Computed values

PBE0 run on Li₅AlH₂F₆ in No. 212 finished: calculated energy band gap = 7.38 eV
r2SCAN meta-GGA run on CaZnWO5 in C2/c finished: heat of formation = -2.42 eV atom⁻¹
r2SCAN meta-GGA run on Th2Pd6Be in Fm-3m finished: theoretical density = 11.56 g/cm^3, formation energy ΔE_cp relative to the most competing phases = 81 meV per atom, energy of cohesion = 5.26 eV atom⁻¹, total density of states (TDOS) at E_F = 0.48 per eV per atom
r2SCAN+rVV10 run on Rb₂CuAl₄Si₂ in No. 139 finished: bulk modulus = 30 GPa
G0W0 from r2SCAN run on PtSiS in No. 198, start: r²SCAN finished: G0W0-corrected r2SCAN minimum direct band gap = 2.22 eV, energy difference between the lowest direct and fundamental quasiparticle gaps (G₀W₀, r²SCAN starting point) = 0.24 eV
the learned potential PET-MAD, at its own relaxed structure and not DFT's run on Ru₂Pt₁₂As₇ in No. 148 finished: equilibrium volume predicted by a machine-learned interatomic potential = 16.75 Å³ per atom, formation energy from a machine learning potential at its own optimized geometries = -0.153 eV atom⁻¹, machine-learned force field energy above the hull of competing phases at MLFF-optimised geometries = 165 meV per atom
r2SCAN meta-GGA run on BaPb₂Ti₂O₇ in No. 44 finished: V/N = 14.2 Å³ per atom
DD-RSH-CAM with spin-orbit coupling run on Mg₂Zn₉GeF₂₄ in No. 12 finished: calculated energy band gap = 7.46 eV
r2SCAN meta-GGA run on nickel(II) sulfide in No. 84 finished: magnetic moment per atom = 0.00 μB per atom
r2SCAN+rVV10 run on Th₅Bi₃ in No. 193, (213̄0) surface plane finished: surface formation energy = 1.13 J m⁻²
DD-r2SCANH with spin-orbit coupling run on Sn₄B₂O₁₁ in No. 13 finished: smallest vertical gap relative to the band gap E_g, both from DD-r2SCANH = 0.13 eV
r2SCAN+U run on cobalt aluminate in No. 227 finished: formation energy ΔE_cp relative to the most competing phases = -54 meV per atom
r2SCAN meta-GGA run on MgPtO2(OH)2 in C2/m finished: V/N = 9.5 Å³ per atom
r2SCAN+rVV10 run on Na₇AgSi₈O₈N₈ in No. 1 finished: theoretical density = 3.32 g/cm^3, formation energy ΔE_cp relative to the most competing phases = 44 meV per atom, energy of cohesion = 5.33 eV atom⁻¹
r2SCAN meta-GGA run on Ti₆TaRu₇ in No. 148, (123̄2) surface plane finished: surface formation energy = 3.03 J m⁻²
r2SCAN+rVV10 run on Cs₂MgBr₄ in No. 62 finished: V/N = 38.2 Å³ per atom
r2SCAN meta-GGA run on BaIrGa₄ in No. 51, (012) surface plane finished: surface formation energy = 0.87 J m⁻²
r2SCAN meta-GGA run on Tl₂TiO₅ in No. 62, neutral missing oxygen atom finished: ΔM_tot per vacancy = 0.00 μB
the study of a defect (r2SCAN, against HSE06's band edges) run on ThSiO4 in I41/a, interstitial Cu finished: defect formation energy at mid-gap under the most favorable growth conditions = 3.24 eV, E_f(Cu_i) at E_F = E_VBM + E_g/2 with μ_Cu at its elemental value = 3.24 eV
r2SCAN+U run on K₂Ba₂Ni₃TeO₁₂ in No. 164 finished: theoretical density = 5.06 g/cm^3, formation energy ΔE_cp relative to the most competing phases = 64 meV per atom
r2SCAN+U run on Mg₂HfTiO₆ in No. 148 finished: calculated energy band gap = 4.11 eV
r2SCAN+rVV10 run on Tl₄TiO₄ in No. 82, (110) surface plane finished: ionization energy = 4.60 eV
r2SCANh run on In12Ga11Si2P23 in Cm finished: calculated band gap including spin-orbit coupling = 1.40 eV, theoretical density = 4.41 g/cm^3, formation energy ΔE_cp relative to the most competing phases = 55 meV per atom
HSEsol run on Ba₂O(O₂) in No. 141 finished: magnetic moment per atom = 0.00 μB per atom
r2SCAN+rVV10 run on Sc₃Hf₄N₈ in No. 166, (0001) surface plane finished: surface formation energy = 0.64 J m⁻²
r2SCAN+rVV10 run on Ba₇Bi₂O₁₂ in No. 155, (112̄0) surface plane finished: surface formation energy = 0.86 J m⁻²
r2SCAN meta-GGA run on ScMo₃N₆ in No. 193, (112̄0) surface plane finished: surface formation energy = 2.72 J m⁻²
GGA-PBEsol run on HfTa₂B₂C₂ in No. 187 finished: shear modulus μ = 231 GPa, Young's modulus E = 554 GPa
HSEsol run on Bi₁₂CuIn₁₉O₄₈ in No. 2 finished: heat of formation = -1.36 eV atom⁻¹
r2SCAN meta-GGA run on Zr₃Nb₂MnGe₃ in No. 71, (015) surface plane finished: surface formation energy = 1.94 J m⁻²
r2SCAN+rVV10 run on Ag2Te in Cc, no spin finished: V/N = 23.8 Å³ per atom; vs experiment: Ag2Te (P21/c): volume 22.58 Å³/atom (295 K, diffraction)
r2SCAN meta-GGA run on NiAlIO6 in P42nm, neutral Al vacancy finished: ΔM_tot per vacancy = 1.95 μB